First-principles data

Pb5GeO8 [P-1], using the SnPb5O8 cell parameters by rev-vdW-DF2 => photon energy at which the absorption coefficient reaches 10 μm⁻¹ 2.351 eV, reflectance R at λ = 589 nm 25.69 %, n(589 nm) 3.055, k at 589 nm 0.052, n(193 nm) 1.492, k at 193 nm 1.393
nitrogen [Pa-3] by rev-vdW-DF2 => photon energy at which the absorption coefficient reaches 10 μm⁻¹ 8.471 eV, reflectance R at λ = 589 nm 3.036 %, n(589 nm) 1.422, k at 589 nm 0.000, n(193 nm) 1.597, k at 193 nm 0.000; vs expt.: N2 (Pa-3): refractive index 1.22 (film, at 632.8 nm, 20 K)
VKBr6 [F-43m] by HSEsol => photon energy at which the absorption coefficient reaches 10 μm⁻¹ 1.683 eV, reflectance R at λ = 589 nm 48.83 %, n(589 nm) 2.035, k at 589 nm 2.587, n(193 nm) 1.008, k at 193 nm 0.797
PbN3Cl [P2_1/m] by MS1 => photon energy at which the absorption coefficient reaches 10 μm⁻¹ 3.195 eV, reflectance R at λ = 589 nm 18.65 %, n(589 nm) 2.520, k at 589 nm 0.000, n(193 nm) 1.753, k at 193 nm 1.642
cubic silicon nitride, ε_biax = +3% in the (111) plane, all other strains zero by GGA-PBEsol => photon energy at which the absorption coefficient reaches 10 μm⁻¹ 5.256 eV, reflectance R at λ = 589 nm 17.46 %, n(589 nm) 2.435, k at 589 nm 0.000, n(193 nm) 3.271, k at 193 nm 0.650; vs expt.: unstrained Si3N4 (amorphous): refractive index 2.05
manganese gallium selenide [I-4] by HSE06 => photon energy at which the absorption coefficient reaches 10 μm⁻¹ 3.623 eV, reflectance R at λ = 589 nm 19.52 %, n(589 nm) 2.583, k at 589 nm 0.000, n(193 nm) 2.442, k at 193 nm 1.748
SnCd3Pb2Se6 [P3m1] by MS-PBEl => photon energy at which the absorption coefficient reaches 10 μm⁻¹ 1.259 eV, reflectance R at λ = 589 nm 49.59 %, n(589 nm) 4.865, k at 589 nm 2.051, n(193 nm) 1.083, k at 193 nm 1.441
HgMg5S4Se2 [P3m1], -1.5% equibiaxial strain in (11-20) by GGA-PBEsol => photon energy at which the absorption coefficient reaches 10 μm⁻¹ 3.275 eV, reflectance R at λ = 589 nm 17.86 %, n(589 nm) 2.452, k at 589 nm 0.154, n(193 nm) 2.230, k at 193 nm 1.729